Simulation summary

optPBE-vdW predicts that TaPd<sub>2</sub> in #71 (+3.6% (001) biaxial strain) has a frequency of the lowest Γ-point optical mode (negative values denote imaginary frequencies) of 93.18 cm⁻¹.
HSE06 gives ordered Sn<sub>0.25</sub>Si<sub>0.75</sub> in #115 (ε_[100] = -1.5%, uniaxial) a theoretical bandgap energy of 0.60 eV.
HSE06 gives Ti<sub>4</sub>Mg<sub>3</sub> in #191 a mean atomic volume of 18.5 Å^3/atom.
PBEsol predicts that Hf2SnSiO8 in Cmm2 (remark: without LO-TO splitting) has a maximum zone-center phonon frequency (no LO-TO splitting) of 806 cm⁻¹.
SG4 gives Ca3SnTe4 in Pm-3m a CBM effective mass of 0.08 mₑ.
r²SCAN gives GaAl<sub>2</sub>N<sub>3</sub> in #71 (-1.5% (010) biaxial strain) a theoretical bandgap energy of 3.46 eV. In experiments on GaAl2N3 (alloy, P63mc), the band gap is 4.87 eV (film, optical transmittance and reflectance).
PBEsol gives GeSi3 in P-4m2 (at 0.5 GPa) a frequency of the lowest Γ-point optical mode (negative values denote imaginary frequencies) of 114.4 cm⁻¹, a mean phonon thermal conductivity κ<sub>ph</sub> at a temperature of 300 K of 72.62 W/m-K, a κ<sub>lat</sub> ⊥ c at 300 K of 76.30 W/m-K and a κ<sub>l</sub>,avg (300 K, no isotope scattering) of 79.99 W/m-K. Experiment gives Si0.75Ge0.25 (alloy, amorphous) a thermal conductivity of 0.76 W/(m K) (298 K, cross-plane, sputtered film) and a thermal conductivity of 0.76 W/(m K) (film, differential 3-omega).
PBEsol gives BaCu2SiS3Se in P1 a frequency of the lowest Γ-point optical mode (negative values denote imaginary frequencies) of 43.26 cm⁻¹, an average electronic part of the relative permittivity of 6.843 and a n<sub>avg</sub> (long-wavelength limit, mean over directions) of 2.616.